First-principles data

crystal & space group & system & functional & remark & theoretical minimum vertical band gap [eV] & expt. \\
\hline
CuCl & - & (110) film, about 9 Å thick, with Br for the outermost Cl & HSE06 & - & 2.561 & - \\
rhombohedral ordered AlP0.6As0.4 & R3m, #160 & (11-20) face, 7.9 Å thick layer & PBE & - & 1.479 & - \\
AlSc2N3 & - & slab model of the (10-10) surface, approx. thickness: 8 Å, orientation: {211} (parent cubic basis), substitution: Y for outermost Sc & HSE06 & - & 1.174 & - \\
1T-PtSe2 & P-3m1 & sheet, 1 layer & PBE & - & 1.580 & - \\
InS & C2/m & sheet, 2 layers & HSE06@PBE & - & 2.755 & bulk InS (orthorhombic, Pnnm): smallest direct gap = 2.58 eV (single crystal, 10 K, optical absorption) \\
monoclinic Bi3SbSe3Te3 & Cm, #8 & - & GLLB-SC & - & 0.564 & - \\
orthorhombic Nb2O5 & Pmmn, #59 & - & r2SCAN & - & 3.370 & Nb2O5 (orthorhombic T-phase, Pbam): band gap = 3.42 eV (powder, UV-vis spectroscopy) \\
GeSi5 & Imm2 & (010) surface, 17.4 Å film, hydrogen-capped & PBEsol & - & 0.707 & - \\
monoclinic ordered InSe0.75S0.25 & Cm, #8 & ultrathin sheet, 2 monolayers & HSE06@PBE & - & 1.835 & - \\
orthorhombic ordered In0.5Al0.5N & Pna21, #33 & (100) face, 14.3 Å thick layer & HSE06@PBE & - & 2.308 & In0.5Al0.5N (alloy, wurtzite, P63mc): optical gap = 2.56 eV (film, sputtered on sapphire, degenerate n-type 10^20-10^21 cm-3, Burstein-Moss shifted) \\
tetragonal ordered Sn0.5Si0.5O2 & I-4, #82 & (100) face, 5.3 Å thick layer & HSE06 & - & 4.311 & - \\
rhombohedral ordered Mg0.5Cd0.5S & R-3m, #166 & (11-20) face, 3.8 Å thick layer & HSE06@PBE & - & 2.494 & - \\
rhombohedral ordered Cd0.5Hg0.5S0.5Te0.5 & R3m, #160 & (11-20) face, 8.7 Å thick layer & PBEsol & - & 0.917 & - \\
Sn2GeSe6 & C2/m & sheet, 2 layers & HSE06 & doubtful: the step to a band edge, which was taken from another method's bands, may not hold here & 0.925 & - \\
M'-YTaO4 & P2/c & - & HSE06@PBE & - & 6.313 & YTaO4 (C2/c): optical gap = 5.0 eV (single crystal, absorption edge from Tauc plots of polarized transmittance) \\
rhombohedral ordered AlP0.5As0.25Sb0.25 & R3m, #160 & (11-20) face, 10.0 Å thick layer & PBE+D3(BJ) & - & 0.778 & - \\
Mg3Zn3SSe5 & Cm & (010) surface, 6.2 Å film & HSE06@PBE & - & 3.266 & - \\
cubic Na2Te & Fm-3m, #225 & (110) face, 7.8 Å thick layer & HSE06@PBE & - & 2.733 & - \\
trigonal Te & P3121, #152 & (0001) face, 18.0 Å thick layer & BLYP & doubtful: the gap is so narrow that the bands may be crossed or inverted & 0.390 & bulk Te (P3121): band gap = 0.32 eV (300 K, direct) \\
tetragonal ReAgO4 & I41/a, #88 & (001) face, 11.6 Å thick layer & PW91 & - & 2.496 & - \\
orthorhombic WTiO5 & Pmn21, #31 & (100) face, 3.8 Å thick layer & revPBE & - & 2.648 & - \\
rhombohedral ordered Zn0.75Cd0.25Cl2 & R-3m, #166 & - & HSE06@PBE & - & 5.354 & - \\
3R-MoS2 & R3m, #160 & - & LDA & - & 1.837 & - \\
zinc-blende BAs & - & - & PBE+D3 & - & 3.270 & smallest direct gap = 4.12 eV (zinc blende, 300 K, spectroscopic ellipsometry) \\